- BaY2F8 (C2/m): HSE06 hybrid DFT calculated smallest direct gap 9.58 eV
- chalcopyrite zinc silicon phosphide: HSE06 hybrid DFT calculated smallest direct gap 1.96 eV [expt.: smallest direct gap = 2.96 eV (300 K, electroreflectance)]
- orthorhombic SrGeSe2 (Pmc2_1, No. 26): HSE06+D3 calculated smallest direct gap 1.10 eV, calculated Eg (with SOC) 1.04 eV, mass density 5.39 g/cc, E_compound − E_competing phases 33 meV atom⁻¹
- tetragonal MgHgTe2 (I-42d, No. 122): r2SCAN meta-GGA calculated smallest direct gap 1.24 eV
- orthorhombic magnesium tin nitride: HSE06 hybrid DFT calculated smallest direct gap 2.27 eV [expt.: MgSnN2 (alloy, Fm-3m): band gap = 2.3 eV]
- triclinic Mn7V5O16 (P-1, No. 2): r²SCAN+U calculated smallest direct gap 0.39 eV
- monoclinic GeSe3 (P2_1/m, No. 11): HSE06 hybrid DFT calculated smallest direct gap 0.53 eV, calculated Eg (with SOC) 0.34 eV [expt.: GeSe3 (amorphous): optical gap = 2.12 eV (film, evaporated, annealed at 250 C, Tauc plot)]
- orthorhombic LiCd2InSe4 (Pmn2_1, No. 31): HSE06 hybrid DFT calculated smallest direct gap 2.13 eV, calculated Eg (with SOC) 1.99 eV
- tetragonal CdZnGa4S8 (P-4, No. 81): HSE06 hybrid DFT calculated smallest direct gap 3.45 eV, calculated Eg (with SOC) 3.42 eV
- tetragonal Ga2SiS (I-42d, No. 122): HSE06 hybrid DFT calculated smallest direct gap 2.26 eV, calculated Eg (with SOC) 2.10 eV
- orthorhombic Li2Mn(CO3)2 (Fdd2, No. 43): HSE06 hybrid DFT calculated smallest direct gap 5.44 eV, mass density 2.45 g/cc, E_compound − E_competing phases 41 meV atom⁻¹
- monoclinic Na2AgGdBr6 (P2_1/c, No. 14): HSE06 hybrid DFT calculated smallest direct gap 4.39 eV
- marcasite-type ruthenium diantimonide (Pnnm, No. 58): r²SCANh calculated smallest direct gap 1.01 eV, calculated Eg (with SOC) 0.59 eV, mass density 8.98 g/cc, E_compound − E_competing phases -173 meV atom⁻¹ [expt.: smallest direct gap = 0.79 eV (orthorhombic marcasite-type, single crystal, along c, infrared reflectivity), band gap = 0.3 eV (powder, 300 K, thermal activation of conductivity), density = 9.18 g/cm³ (loellingite, 298 K)]
- hexagonal La3BeInS7 (P6_3, No. 173): HSE06 hybrid DFT calculated smallest direct gap 2.66 eV, calculated Eg (with SOC) 2.52 eV
- Cd2SbBr (I-42d): HSE06 hybrid DFT calculated smallest direct gap 1.27 eV, calculated Eg (with SOC) 1.13 eV
- scheelite-type barium tungstate (I4_1/a, No. 88): HSE06 hybrid DFT calculated smallest direct gap 6.38 eV, calculated Eg (with SOC) 6.27 eV